DFT results

PET-MAD-S 1.6 (machine-learned potential) gives Sr2CuO3 (space group Immm) (+2% uniaxial strain along [001], other dimensions held) (remark: without LO-TO splitting) a maximum zone-center phonon frequency (no LO-TO splitting) of 516 cm⁻¹.

r2SCAN+SOC gives GaCuBeSe3 (space group Cm) a V/N of 20.2 Å3/atom.

DD-RSH-CAM predicts that Li2KSbS4 (space group I-42m) has a computed minimum direct band gap of 4.285 eV.

PET-OMat-S (machine-learned potential) predicts that Sr2Na2NiO2Se2 (space group I4/mmm) has an arithmetic mean of the Voigt and Reuss shear moduli of 33.17 GPa, a polycrystalline Young's modulus (Hill) of 82.85 GPa, an elastic constant C11 of 104.7 GPa, an elastic constant C12 of 51.28 GPa, an elastic constant C13 of 29.37 GPa and an elastic constant C33 of 77.74 GPa.

HSE06 gives PtPd3Te4 (space group C2/m) a V/N of 21.5 Å3/atom.

PBEsol gives Pb4PBiO (space group I4mm) (in the Ba4PBiO lattice) (remark: without LO-TO splitting) a maximum zone-center phonon frequency (no LO-TO splitting) of 369 cm⁻¹.

optPBE-vdW predicts that tin(IV) hydride (SnH4) (space group C2/c) (at 2 gigapascals) (remark: without LO-TO splitting) has a maximum zone-center phonon frequency (no LO-TO splitting) of 1902 cm⁻¹.

HSE06 predicts that Pt3Zr2Ca (space group P4/mmm) has a density of states within about 0.2 eV of the Fermi energy of 0.510 states/eV per atom.

HSE06 predicts that InHf3B (space group Pm-3m) (remark: without LO-TO splitting) has a maximum zone-center phonon frequency (no LO-TO splitting) of 638 cm⁻¹.

r2SCAN-L predicts that Sn2InZr (space group P4/mmm) has a density of states within about 0.2 eV of the Fermi energy of 0.712 states/eV per atom and a Fermi-surface average of vF of 5.491 10⁵ m/s.

HLE16 predicts that MoO3 (space group P63) (+1.2% biaxial strain in the (10-10) plane) has a computed minimum direct band gap of 2.459 eV. As measured, MoO3 (orthorhombic alpha-MoO3, Pnma) has a smallest direct gap of 3.2 eV (nanostructure, diffuse reflectance spectroscopy).

GW (G0W0@r2SCAN) predicts that HfGeO4 (space group Cmmm) (+1% biaxial strain in the (001) plane) has a computed VBM–CBM gap of 3.66 eV.

PBEsol+DMFT gives MoCu2Br6 (space group R-3) ((0001) plane strained biaxially by +2.4%) a largest long-lived d-shell local moment in the paramagnetic state of 2.179 μB and an instantaneous d-shell moment (maximum over sites) of 2.634 μB.

r2SCAN predicts that ZnAg2SiSe3S (space group Pmn2_1) has a maximum zone-centre vibrational frequency of the computational cell of 487.9 cm⁻¹ and a mixing energy relative to Ag2ZnSiS4 and Ag2ZnSiSe4 in the Pmn21 structure of -4.483 meV atom⁻¹.

r2SCAN+rVV10 predicts that Zn5Au (space group P-62m) ((0001) plane strained biaxially by -1%) has a V/N of 14.1 Å3/atom.

LAK gives MoRuAu (space group I4mm) a computed VBM–CBM gap of 0.00 eV.